Calculated properties

YMn2PN (Cmcm), (100) surface, 7.1 Å film by GGA-PBEsol → net spin moment 0.51 μB per atom
NaYTl2Cl6(11-20) surface (R-3), 11.3 Å thick film by HISS → theoretical electronic band gap 5.14 eV
TaMnNi5Rh (Pmmm) by r²SCAN+rVV10 (remark: doubtful: it includes the strain energy of another functional's geometry) → E_mix (ref. TaMnRh6 and TaMnNi6, both P4/mmm) -1.306 meV per atom
RuRhCoAl (P3m1), neutral aluminum antisite on the rhodium site (Al_Rh), 36-site supercell by GGA-PBEsol → mean outward relaxation of the nearest neighbours around the defect 0.009 Å, max. displacement of host atoms 0.051 Å
YCo2Zn10 (C2/m), neutral Zn-on-Co antisite, 26-atom cell, from the pure elements by HSE (remark: doubtful: it includes the strain energy of another functional's geometry) → formation enthalpy 0.24 eV
CoNi(11-20) surface (P-6m2), 6.1 Å thick film by GGA-PBEsol → surface energy γ 2.93 J/m^2
Mg2V2O7 (C2/m), F substituting for O (4-fold site), 1 in 21 by r²SCAN → total magnetization of the cell 1 μ_B, highest spin moment of any atom 0.706 μ_B
NaOsO3 (Pnma) by HSEsol+SOC → theoretical electronic band gap 0.00 eV; vs measured: band gap = 0.1 eV (extrapolated to 0 K, by optical conductivity)
Mg2Zn3Se4Te (R3m) by GGA-PBEsol → atomic volume 25.0 Å3/atom
Ru2CoCu(11-20) surface (P-6m2), 6.5 Å thick film by HSEsol → electronic DOS in a window of about ±0.2 eV centered on the Fermi energy 0.433 states/eV per atom, spin polarization near EF -25.51 %, highest spin moment of any atom 2.256 μ_B
Zn8S4Se3Te (Pmm2) by HSE → lattice parameter a 3.974 Å, lattice parameter b 15.91 Å, c 5.610 Å
NaZnAsO4(100) surface (I-4), 7.7 Å thick film by r²SCAN → theoretical direct gap Eg,dir 3.419 eV
AgInS2 (R3m) by GGA-PBEsol → theoretical largest energy gap near the Fermi level 0.368 eV, theoretical E_gap (HOMO-LUMO) 0.368 eV; vs measured: AgInS2 (chalcopyrite, I-42d): band gap = 1.9 eV (298 K, low-temperature form)
Y2VAsO8(100) surface (I-4m2), 10.6 Å thick film by EV93 → ionization energy 6.83 eV
InGaPAs(010) surface (Pmm2), 14.2 Å thick film by HISS (remark: doubtful: it includes the strain energy of another functional's geometry) → surface energy γ 0.73 J/m^2
K2Mg3SiP4 (C2), antimony incorporated on the magnesium sublattice (Sb_Mg) (site 1 of 3), substitution level 1/9 by r²SCAN → substitution energy 3.95 eV
TiPd3Zn2 (P4/mmm), (110) surface, 8.1 Å film by r²SCAN → average distance from each atom to its closest neighbor 2.626 Å, slab thickness between the outermost nuclei 6.269 Å, separation of the closest pair of atoms 2.579 Å
Rb2TeCl6 (I4/m), Sb substituting for Te, 1 in 4 by PBEsol+D3 → theoretical largest energy gap near the Fermi level 1.468 eV, theoretical E_gap (HOMO-LUMO) 0.144 eV; vs measured: undoped Rb2TeCl6 (Fm-3m): optical gap = 2.38 eV (300 K, diffuse reflectance)
spinel ZnGa2O4 (Fd-3m), Rh substituting for Zn, 25% Rh by HSE → theoretical largest energy gap near the Fermi level 2.705 eV, theoretical E_gap (HOMO-LUMO) 2.705 eV, total magnetization of the cell 3 μ_B, highest spin moment of any atom 2.076 μ_B
Sr3InAlSi2(010) surface (Imm2), 11.9 Å thick film by HSE (remark: doubtful: it includes the strain energy of another functional's geometry) → surface energy γ 0.83 J/m^2
Au5Ag (Amm2) by MS-PBEl (remark: doubtful) → electronic DOS in a window of about ±0.4 eV centered on the Fermi energy 0.310 states/eV per atom
CaYTeSe (R3m) by HSE → electronic DOS in a window of about ±0.4 eV centered on the Fermi energy 0.339 states/eV per atom
CuInCl4 (I-4), neutral vacancy on the copper sublattice (V_Cu), 30-site supercell by AM05 → total magnetization of the cell 1 μ_B, highest spin moment of any atom 0.187 μ_B
VSe2 (P-6m2), ultrathin sheet, thickness of 4 layers by SCAN+rVV10 → ionization energy 5.53 eV